At the PBEsol level, Pd [I4/mmm] shows a V/N of 15 Å³/atom. As measured, Pd (Fm-3m) has a volume of 14.71 Å³/atom (diffraction).
According to PET-OMAD-S (machine-learned potential), hexagonal gallium mononitride has a heat of formation of -0.6 eV/atom. When it is measured, the formation enthalpy is -100 kJ/mol.
According to PBEsol, a two-dimensional (2D) nanosheet of lanthanum diiodide (under an in-plane biaxial strain of +1.6%) has an average DOS within approximately ±0.2 eV of the Fermi level of 0.394 states/eV per atom, an energy difference ΔE with respect to the unstrained lattice of 5.525 meV/atom and an avg. in-plane σ_2D (tension > 0) of 1.089 N/m.
At the PBE level, hexagonal lanthanum trichloride [P63/m, No. 176] (-2.4% biaxial (0001) strain at constant perpendicular cell length) shows a static k value of 9. When unstrained LaCl3 (hexagonal, P63/m) is measured, the static permittivity is 9.56 (single crystal, along c, 82 K, IR reststrahlen reflection fit).
At the PET-MAD-S 1.6 (machine-learned potential) level, ZrPtGe [F-43m, No. 216] shows a heat of formation of -1.1 eV/atom.
According to MACE-MPA-0 (machine-learned potential), LaMnSi2 [Cmcm, No. 63] has a V/N of 19 Å³/atom. Measurements on LaMnSi2 (Cmcm) find a volume of 18.86 Å³/atom (293 K, diffraction).
At the PBE level, RbKNb2O6 [P4/mmm, No. 123] (uniaxially strained by +1.6% along [001]) (remark: doubtful) shows a direction-averaged hole mass m_h (harmonic mean) of 1.526 m0.
At the PET-MAD-S 1.6 (machine-learned potential) level, Ag2CuIn [Pmm2, No. 25] shows a V/N of 17 Å³/atom.
At the r2SCAN level, NaPt3B [P6/mmm, No. 191] shows a V/N of 15 Å³/atom. In the lab, NaPt3B (P6/mmm) shows a volume of 14.67 Å³/atom (diffraction).
At the RPBE level, calcium titanium trioxide [Pm-3m, No. 221] shows a calculated smallest direct gap of 2.369 eV. Experiment gives CaTiO3 (orthorhombic perovskite, Pnma) a smallest direct gap of 3.5 eV (Gamma-Gamma, approximate).
According to r²SCAN+SOC, ThPb [Pm-3m, No. 221] has an average DOS within approximately ±0.2 eV of the Fermi level of 1.289 states/eV per atom.
According to PBE+D3(BJ), KSr2AsBr2 [P-6m2, No. 187] has a heat of formation of -1.8 eV/atom.